intermetallic CoIr5Ga6 (Cmmm); r2SCAN; E_f: -0.4 eV per atom
La3NSe2 (C2/c); r²SCAN+rVV10; E_f: -2.0 eV per atom
MoAl3 (Immm); r2SCAN; E_f: -0.3 eV per atom
Zr4C2SbP (P-6m2); r2SCAN; E_f: -1.1 eV per atom
Ba5Ca4 (I4/mmm); r2SCAN; E_f: 0.0 eV per atom
UIn2Br4F2 (C2/m); r²SCAN+rVV10; E_f: -1.8 eV per atom
intermetallic Au2Sn3 (P6_3/mmc); r2SCAN; E_f: -0.1 eV per atom
radium hydride RaH2 (P6_3/mmc); r2SCAN; E_f: -0.5 eV per atom
nickel gallium phosphide Ni14GaP (P4/mmm); r2SCAN; E_f: -0.1 eV per atom
calcium yttrium indium telluride CaYIn2Te4 (P2/m); r²SCAN+rVV10; E_f: -1.1 eV per atom
Sn2Cs2Sb2Te (C2/m); r²SCAN+rVV10; E_f: -0.5 eV per atom
intermetallic ZrPd3 (Pm-3m); r2SCAN; E_f: -0.8 eV per atom [measured: ZrPd3 (P63/mmc): formation enthalpy -337.6 kJ/mol, or -0.8747 eV/atom (powder, direct synthesis calorimetry)]